At the B3LYP level, SnOS (P213, #198) (under uniaxial strain of +2% in the [110] direction) shows a theoretical lowest direct bandgap of 1.205 eV.

At the DFT-HSE06 level, ReLa2O5 (P4/n, #85) shows a theoretical lowest direct bandgap of 1.996 eV.

According to GLLB-SC, Al3InP2As2 (Pmm2, #25) (at a pressure of 0.5 GPa) has a theoretical lowest direct bandgap of 2.328 eV.

According to AM05, rutile GeO2 (P42/mnm, #136) has a theoretical lowest direct bandgap of 1.418 eV. As measured, it has a band gap of 4.6 eV (rutile, single crystal, spectroscopic ellipsometry).

At the DFT-HSE06 level, HfSSe (P3m1, #156) (biaxially strained by -2.4% in the (0001) plane) shows a theoretical lowest direct bandgap of 2.041 eV.

At the HSE06@PBE level, K3Sb (P63/mmc) (at 1 GPa) shows a theoretical lowest direct bandgap of 1.119 eV. As measured, K3Sb (α, P63/mmc) at ambient pressure has a band gap of 1.1 eV.

At the DFT (LDA) level, wurtzite CuCl shows a theoretical lowest direct bandgap of 1.051 eV. When CuCl (F-43m) is measured, the band gap is 3.4 eV (direct).

According to DFT-PBEsol, GeSi2N4 (Pm) has a theoretical lowest direct bandgap of 3.777 eV.

According to DFT-r2SCAN, Cu2ZnSnS4 (I-4) (+3% biaxial strain in the (001) plane, other dimensions held) has a theoretical lowest direct bandgap of 0.310 eV.

At the HSE06@PBE level, defect chalcopyrite Ga2HgS4 (biaxially strained by +0.5% in the (001) plane) shows a theoretical lowest direct bandgap of 2.668 eV. In the lab, unstrained Ga2HgS4 (thiogallate, I-4) shows a smallest direct gap of 2.84 eV (300 K, optical).

According to DFT-HSE06, In2Ga2SSe3 (P3m1) (-1% biaxial strain in the (0001) plane) has a theoretical lowest direct bandgap of 1.593 eV.

According to r2SCAN0, ScSbSe3 (Pnma, #62) has a theoretical lowest direct bandgap of 2.440 eV.

At the B3LYP level, Cd3Se2Te (P3m1) (+2% biaxial strain in the (0001) plane) shows a theoretical lowest direct bandgap of 1.184 eV.

At the DFT-HSE06 level, SnTiS4 (I-4m2, #119) (at a pressure of 3 GPa) shows a theoretical lowest direct bandgap of 1.302 eV.

According to DFT-PBEsol, ordered Cd0.25Zn0.75S (P3m1, #156) has a theoretical lowest direct bandgap of 1.524 eV. Experiment gives Cd0.25Zn0.75S (alloy, P63mc) a band gap of 3.2 eV (film, optical absorption).

According to B3LYP, Al3As2Sb (I-4m2, #119) (biaxially strained by +1% in the (001) plane) has a theoretical lowest direct bandgap of 2.395 eV.